Formula, Symmetry, System, Method, Remark, EA [eV], experiment
HfGeO4, I41/a, "(101) surface, 8.8 Å film", PBEsol, -, 2.93, -
PAsO4, -, 2D form, PBE, -, 4.27, -
In2AlN3, Cmc21, "(100) surface, 15.4 Å film", LDA, -, 4.58, -
GeSi2C2Sn, P3m1, "(11-20) surface, 3.5 Å film", PBEsol, -, 4.17, -
ordered MoSSe0.5Te0.5, "Pm, No. 6", "2D form, 2L", PBE, doubtful, 3.54, -
GeSc2SeTe3, Imm2, "(100) surface, 5.8 Å film", PBE, -, 4.07, -
B1 strontium monotelluride, -, "(110) face, 7.1 Å thick film", RPBE, -, 2.65, SrTe (Fm-3m): electron affinity 2.4 eV (temperature dependence of conductivity and thermionic emission)
Bi2Te3 (bismuth(III) telluride), "R-3m, No. 166", "2D form, 1 layer thick", revPBE+D3(BJ), -, 3.95, Bi2Te3 (R-3m): electron affinity 5.2 eV